Crystal	Space group	System	Method	Remark	Result	expt.
alpha-quartz GeO2	P3121	(10-11) surface, 3.4 Å film	DFT-HSE06	-	computed band gap 2.14 eV	bulk GeO2 (hexagonal, quartz type, P3121): band gap 6.6 eV
chalcopyrite MgSiAs2	I-42d	Sn substituting for As, 3.12% Sn	DFT-HSE06	-	computed widest gap near the Fermi level 0.924 eV; computed gap between filled and empty levels 0.924 eV; net spin moment of the cell 1 μB; largest spin moment on one atom 0.202 μB	undoped MgSiAs2 (I-42d): band gap 1.83 eV
Ba$_3$Pt$_7$Sn$_2$	C2/m, no. 12	neutral point defect Ba$_{\mathrm{Pt}}$ (6-fold site), 36-atom supercell, elemental reference states	DFT-r2SCAN	-	formation energy 2.28 eV	-
ordered CdS$_{0.875}$Se$_{0.125}$	Pmm2, no. 25	neutral point defect V$_{\mathrm{S}}$ (site 2 of 5), 32-atom supercell, elemental reference states	r²SCAN+D3(BJ)-ATM	-	formation energy 3.24 eV	-
Sc6IrCo5	Cmmm	(010) surface, 13.1 Å film	BEEF-vdW	-	density of states within about 0.2 eV of the Fermi level 0.704 states/eV per atom; largest spin moment on one atom 0.925 μB	-
La3In5	Cmcm	Ga substituting for In (site 2 of 3), 5% Ga	DFT-HSE06	-	density of states within about 0.4 eV of the Fermi level 0.566 states/eV per atom	-
LaFeAl$_4$	Pmma, no. 51	point defect Zn$_{\mathrm{Al}}$ (next to 6 Al, 2 Fe and 4 La), 1-in-16 replacement	HISS	-	density of states within about 0.4 eV of the Fermi level 0.353 states/eV per atom	-
pyrite-type SnO2	Pa-3	Mo substituting for Sn, 6.25% Mo	AM05	doubtful: the moment doesn't fit the electron count, so bands are partly filled on this k-mesh	net spin moment of the cell 1.037 μB; largest spin moment on one atom 0.752 μB	-